DFT results

A sheet of Hf2VSe6 [C2/m] (2 layers) was studied in vdW-DF, where its D(E) averaged from about 0.2 eV below to about 0.2 eV above EF equals 0.494 states/eV per atom, its spin polarization near the Fermi level equals 82.06 % and its max. atomic spin moment ms equals 1.418 Bohr magnetons.

Within PBEsol, alpha-quartz SiO2 (remark: doubtful: it includes the strain energy of another functional's geometry) is found to have a ΔEf of -2.9 eV/atom. In the lab, it shows a formation enthalpy of -3.034 eV/atom (quartz, 298 K).

A neutral vacant scandium site (site 3 of 3) in monoclinic Sc2AlN3 [#10] (supercell of 24 atoms) was studied in PBEsol, where its theoretical largest gap near EF equals 0.932 eV and its theoretical HOMO-LUMO gap equals 0.000 eV.

Germanium replacing aluminum (next to 4 Al and 8 Pt) in orthorhombic Pt5Al3 [#55] (1 of 12 replaced) was studied in PBEsol, where its D(E) averaged from about 0.4 eV below to about 0.4 eV above EF equals 0.311 states/eV per atom.

Within r2SCAN, rhombohedral ordered Sn0.375Si0.625 [#160] ((0001) biaxial strain, ε∥ = +1.6%) is found to have a D(E) averaged from about 0.4 eV below to about 0.4 eV above EF of 0.041 states/eV per atom.

Within PBE, a neutral vacant sulfur site (site 3 of 5) in trigonal Zn6S5Se [#156] (36-atom simulation cell, with respect to the elemental phases) is found to have a formation energy E_f of 3.5 eV.

Within PBE, neutral phosphorus on the selenium site (4-fold site) in monoclinic NaPSe2 [#12] (supercell of 32 atoms) is found to have a total magnetic moment per cell of 0.999 Bohr magnetons and a max. atomic spin moment ms of 0.153 Bohr magnetons.

Within GFN1-xTB (tight binding), trigonal ordered MoS0.5Se1.25Te0.25 [#156] is found to have an elastic stiffness c13 of 12.55 GPa, an elastic stiffness c33 of 87.81 GPa, an elastic stiffness c44 of 8.09 GPa and a VRH Poisson's ratio of 0.277.

NiAs-type SnCu was studied in PET-OMat-S (machine-learned potential), where its V/N equals 19 Å3/atom. Measurements on SnCu (P63/mmc) find a volume of 19.33 Å³/atom (diffraction).

Within PBE, Si substituting for As (4-fold site) in YCuAs2 [P4/nmm] (1 in 16) is found to have a ΔE_sub of 1.0 eV.

rhombohedral Sr5Al9 [#166] was studied in PBE+D3, where its D(E) averaged from about 0.4 eV below to about 0.4 eV above EF equals 0.452 states/eV per atom.

The (100) facet of orthorhombic TiSiGe [#43] (4.9 Å thick film) was studied in LDA, where its E_vac − EF equals 4.8 eV.

The (11-20) facet of rhombohedral YAlN2 [#166] (8.0 Å thick film) was studied in HSE06, where its ionisation energy equals 3.7 eV.

Within r2SCAN, manganese replacing aluminum (site 2 of 2) in trigonal ordered Ga0.5Al0.5N [#156] (+2% equibiaxial strain parallel to (0001), Mn doping level 12.5%) is found to have a total magnetic moment per cell of 4 Bohr magnetons and a max. atomic spin moment ms of 3.192 Bohr magnetons.

A 2D sheet of monoclinic ordered Hf0.8Zr0.2S2 [#12] (1-layer slab) was studied in LDA (remark: doubtful: it includes the strain energy of another functional's geometry), where its ΔEf equals -1.7 eV/atom.

rhombohedral ordered Ga0.25Al0.75P0.75As0.25 [#160] was studied in LDA, where its ΔEf equals -0.5 eV/atom.

The (010) facet of monoclinic In2Sn [#12] (6.7 Å thick film) was studied in PBEsol, where its surface energy equals 0.4 J m⁻².

The (010) facet of orthorhombic YScInN3 [#44] (4.7 Å thick film) was studied in r2SCAN+rVV10, where its electron affinity χ equals 2.2 eV.

Within LDA (VWN), Cu2ZrP2 [P-3m1] is found to have a D(E) averaged from about 0.2 eV below to about 0.2 eV above EF of 0.145 states/eV per atom.

Within PBEsol+D3(BJ), the (0001) facet of ilmenite-type ZnSnO3 [#148] (19.1 Å thick film) is found to have an electron affinity χ of 5.4 eV.

Be2MnCo [Fm-3m] was studied in PBE, where its theoretical energy gap equals 0.0 eV.

Within MACE-MPA-0 (machine-learned potential), the (100) surface of Ag2HgSiTe4 [I-42m] (6.2 Å film) is found to have a surface energy of 0.3 J m⁻².

Within r2SCAN+D3(BJ), chlorine replacing sulfur in hexagonal NbMoS2Se2 [#187] (1 of 8 replaced) is found to have a ΔE_sub of -0.8 eV.

The (001) facet of orthorhombic ordered Sn0.25Si0.75 [#63] (8.0 Å layer with hydrogen surface passivation) was studied in LDA, where its ionisation energy equals 4.8 eV.

Within PBEsol, the (11-20) facet of trigonal LuYO3 [#156] (5.4 Å thick film) is found to have an electron affinity χ of 1.6 eV.

Within rev-vdW-DF2, monoclinic ordered SnCdS0.5Se1.5 [#6] is found to have a cell length a of 4.127 Å, a b of 4.125 Å, a unit-cell parameter c of 11.56 Å and a lattice angle β of the conventional cell of 90.04 deg.

The (11-20) surface of MnFeNi [P3m1] (3.6 Å film) was studied in r2SCAN (remark: doubtful), where its E_vac − EF equals 4.5 eV.

The (010) facet of orthorhombic Zn2NCl [#33] (3.6 Å thick film) was studied in MACE-MPA-0+D3(BJ) (machine-learned potential), where its surface energy equals 1.1 J m⁻².

Within LDA, tetragonal ordered Zr0.5Hf0.5N [#123] is found to have a theoretical energy gap of 0.0 eV.

Within r2SCAN, a (001) surface slab of NiAl2 (approximately 12 Å in thickness, {001}-oriented in the parent tetragonal frame, tin in place of the outermost aluminum) is found to have an E_vac − EF of 4.8 eV.

Within LDA, a neutral vacant hydrogen site in rhombohedral CsCaH3 [#166] (biaxially strained by -1% in the (111) plane (ordered-cell indices), supercell of 45 atoms) is found to have a total magnetic moment per cell of 1 Bohr magnetons and a max. atomic spin moment ms of 0.032 Bohr magnetons.

Within PBEsol, the (100) facet of epsilon-Au3In (9.4 Å thick film) is found to have a D(E) averaged from about 0.2 eV below to about 0.2 eV above EF of 0.413 states/eV per atom.